Compound & Space group & System & Theory & Remark & Volume [Å³/atom] & measured \\
\hline
Ta$_2$NbRe & Fm$\bar{3}$m, No. 225 & - & rMS-RPBEl & - & 16.7 & - \\
ScRhGa$_5$ & P4/mmm, No. 123 & - & MS1 & - & 16.8 & - \\
NbTi$_3$C$_2$N$_2$ & I4/mmm, No. 139 & - & GFN1-xTB (tight binding) & - & 9.0 & - \\
MgLaPt & P4/nmm, No. 129 & - & r2SCAN+SOC & - & 23.6 & - \\
greenockite (cadmium sulfide) & - & uniaxial strain ∥ [0001]: -1% & Stillinger-Weber (force field) & - & 24.7 & unstrained CdS (P63mc): volume = 25.12 Å³/atom (diffraction) \\
Be$_2$Zn$_2$SeS$_3$ & C2, No. 5 & - & PET-OMAD-S (machine-learned potential) & - & 17.2 & - \\
HfTiNbAu & P4mm, No. 99 & - & GGA-PBEsol & - & 17.8 & - \\
Mo7Ir & Pm-3 & - & PET-MAD-S 1.6 (machine-learned potential) & - & 15.5 & - \\
Ba$_2$Ca$_2$As$_2$O & I4/mmm, No. 139 & - & PET-OMAD-S (machine-learned potential) & - & 26.1 & - \\
ZnCd$_3$In$_2$P$_2$N$_8$ & P1, No. 1 & - & GGA-PBEsol & - & 12.8 & - \\
TiTaWAl & Pmmm, No. 47 & - & HISS & - & 16.2 & - \\
Ta$_2$NbN$_3$ & P6$_3$/mmc, No. 194 & - & r²SCAN & - & 10.8 & - \\
Ni$_2$Sn & Pmmn, No. 59 & - & PET-OMat-S (machine-learned potential) & - & 14.4 & - \\
Ti$_3$S$_3$Se$_2$Te & P3m1, No. 156 & - & optPBE-vdW & - & 22.4 & - \\
BaMgH$_2$O$_2$At$_2$ & Cm, No. 8 & - & r²SCAN & - & 24.3 & - \\
CoPt$_2$NiSi$_2$ & R3m, No. 160 & - & SevenNet-0 (machine-learned potential) & doubtful: it relaxed to a cell whose proportions differ from the given one's by over 8% & 13.9 & - \\
Ba$_2$Ag$_2$SeTeF$_2$ & P4mm, No. 99 & -1.5% isotropic strain within the (100) plane & PBEsol+D3(BJ) & - & 21.2 & - \\
rhombohedral RbK2Ag3Sb2 & R-3m & - & PET-MAD-S 1.6 (machine-learned potential) & - & 31.9 & - \\
MgPb$_4$S$_4$Se & C2/m, No. 12 & - & LDA & - & 23.7 & - \\
monoclinic AsFCl2 & Cm, no. 8 & at 6 GPa & SevenNet-0+D3(BJ) (machine-learned potential) & doubtful: it relaxed to a cell whose proportions differ from the given one's by over 8% & 18.4 & - \\
PbCO$_2$Cl & C2/m, No. 12 & -1% isotropic strain within the (010) plane & r²SCAN & - & 16.3 & - \\
HgPdAu$_6$ & I4/mmm, No. 139 & - & PET-MAD-S 1.6 (machine-learned potential) & - & 17.7 & - \\
Ba$_2$Ag & Amm2, No. 38 & - & MS-B86bl & - & 48.9 & - \\
MgTiRhIn & F$\bar{4}$3m, No. 216 & - & LDA & - & 16.0 & - \\
NiAu$_4$Cu$_2$ & I4/mmm, No. 139 & - & EAM (force field) & - & 15.7 & - \\
Pb$_3$Ge$_5$ & Pmm2, No. 25 & - & HSE12s & - & 29.2 & - \\
Na2SO4 & I-42m & - & r²SCAN & - & 15.9 & Na2SO4 (Cmcm): volume = 12.57 Å³/atom (diffraction) \\
Pt$_4$ZnGe$_2$ & P4/mmm, No. 123 & - & PET-OMat-S (machine-learned potential) & - & 16.1 & - \\
Rh$_5$Sn & Cmmm, No. 65 & - & r²SCAN & - & 14.6 & - \\
Pt3Cd & P4/mmm & - & BEEF-vdW & - & 16.9 & - \\
chromium dinitride & P6$_3$/mmc, No. 194 & - & MS2 & - & 7.8 & - \\
CdGaSbSe & R3m, No. 160 & -2% isotropic strain within the (0001) plane & PET-OMAD-S (machine-learned potential) & - & 27.6 & - \\